Computed values

PBEsol gives L12 Pt3Ga (space group Pm-3m) an electronic DOS in a window of about ±0.2 eV centered on the Fermi energy of 0.626 states/eV per atom and a mean carrier speed at the Fermi energy of 3.572 10⁵ m/s.

vdW-DF3-opt1 predicts that rhombohedral InGeTe2 (space group R-3m) (uniaxial strain ε = -0.5% along [1-100]) has an electronic DOS in a window of about ±0.2 eV centered on the Fermi energy of 0.429 states/eV per atom and a mean carrier speed at the Fermi energy of 7.264 10⁵ m/s.

PET-OMat-S (machine-learned potential) predicts that monoclinic Tl2SnMg2Te4 (space group C2/m) has a min. optical phonon freq. at Γ (imag. as negative) of 20.34 cm^-1.

optB88-vdW gives monoclinic Sr2AsBr (space group C2/m) a theoretical electronic band gap of 1.26 eV.

HSEsol predicts that MoTeS4 (space group P2/m) (+1% biaxial strain in the (100) plane) has a magnetization M of 0.33 μB per atom.

HSE06 predicts that Mg2ScSn (space group P4/mmm) (-1.2% biaxial strain in the (001) plane) (remark: without LO-TO splitting) has a highest Γ-point phonon frequency of 277 cm^-1.

r2SCAN gives cubic Ba2AuP (space group Fm-3m) an electron effective mass of 0.17 m0.

Experimentally, Ti2Co (Fd-3m) has a band gap of 0 eV (a metal, no gap). PBEsol gives Ti2Co (space group I4/mmm) a theoretical electronic band gap of 0.00 eV.

PET-MAD-S 1.6 (machine-learned potential) predicts that YZrCu2 (space group Amm2) (remark: without LO-TO splitting) has a highest Γ-point phonon frequency of 192 cm^-1.

PBEsol predicts that Ge3S2BrCl (space group Cm) has a hole effective mass (harmonic mean over directions) of 0.197 m0.

r2SCAN gives orthorhombic Li2ZrGeN2O2 (space group Pmm2) a mean bond length at the Zr site for 6-fold coordination of 2.148 Å.

GFN1-xTB (tight binding) gives rhombohedral Zr3SeS2 (space group R32) a theoretical electronic band gap of 0.00 eV.

LDA gives CaLaBiTe (space group R3m) a ΔEf of -1.33 eV atom⁻¹.

r2SCAN predicts that rhombohedral CaCd2ZnTe4 (space group R3m) has a ΔEf of -0.79 eV atom⁻¹.

In experiments on unstrained SrMnGe (P4/nmm), the ordered moment is 3.29 μB (powder, for Mn, neutron diffraction). PBEsol gives tetragonal SrMnGe (space group P4/nmm) (uniaxial strain ε = -1% along [001]) an electronic DOS in a window of about ±0.2 eV centered on the Fermi energy of 0.679 states/eV per atom, a spin polarization near EF of -33.17 %, a highest spin moment of any atom of 2.292 μB, an E_strain of 0.212 meV atom⁻¹ and a longitudinal stress in uniaxial tension (+) or compression (−) of -0.290 GPa.

r2SCAN gives monoclinic Pb3CdSe4 (space group C2/m) ((010) in-plane biaxial strain of -2.25%) a largest Pb–ligand distance in the first coordination shell of 3.138 Å and a strain along the (010) plane normal of 2.214 %.

TASK predicts that BeHgZnTe3 (space group Imm2) has a hole effective mass (harmonic mean over directions) of 0.246 m0.

HSE06 predicts that trigonal InAl3AsSb3 (space group P3m1) has a theoretical smallest direct gap of 0.272 eV.

PET-MAD-S 1.6 (machine-learned potential) predicts that tetragonal BaAuIn3 (space group I4mm) (remark: without LO-TO splitting) has a highest Γ-point phonon frequency of 153 cm^-1.

PBEsol predicts that trigonal As2GaN3 (space group P3m1) (remark: without LO-TO splitting) has a highest Γ-point phonon frequency of 788 cm^-1.

r2SCAN+D3(BJ)-ATM predicts that monoclinic MgBe2ZnSeS3 (space group Cm) has a ΔEf of -1.18 eV atom⁻¹.

r2SCAN gives monoclinic Cs3KAg2P2 (space group Pm) a min. optical phonon freq. at Γ (imag. as negative) of 42.91 cm^-1.

LDA gives tetragonal B2NP (space group I-42d) a mean atomic volume of 8.3 Å^3/atom.

PET-MAD-S 1.6 (machine-learned potential) predicts that tetragonal Cu4Si (space group I4/m) (uniaxial strain ε = +2.25% along [001]) (remark: without LO-TO splitting) has a highest Γ-point phonon frequency of 280 cm^-1.

EAM (force field) predicts that monoclinic Au3Ag2 (space group C2/m) has a min. optical phonon freq. at Γ (imag. as negative) of 63.30 cm^-1.

r2SCAN gives orthorhombic W4Pd (space group Fmmm) a mean atomic volume of 15.6 Å^3/atom.

r2SCAN gives tetragonal Sc2MnFeAu8 (space group I4/mmm) a ΔEf of -0.48 eV atom⁻¹.

HSE06 predicts that half-Heusler ScPtSb (space group F-43m) (-1% biaxial strain in the (110) plane) has a theoretical electronic band gap of 0.89 eV.

HSE12 predicts that cubic ScNbV4 (space group F-43m) has a mean atomic volume of 15.8 Å^3/atom.

rVV10 gives tetragonal AsGaO2S (space group P4mm) (remark: without LO-TO splitting) a highest Γ-point phonon frequency of 551 cm^-1.

r2SCAN predicts that monoclinic MgCd2HgS4 (space group Pm) (uniaxial strain ε = -1.2% along [001]) (remark: without LO-TO splitting) has a highest Γ-point phonon frequency of 340 cm^-1.

HSE06 predicts that orthorhombic Sc2Co5IrB4 (space group Cmmm) has a mean atomic volume of 10.4 Å^3/atom.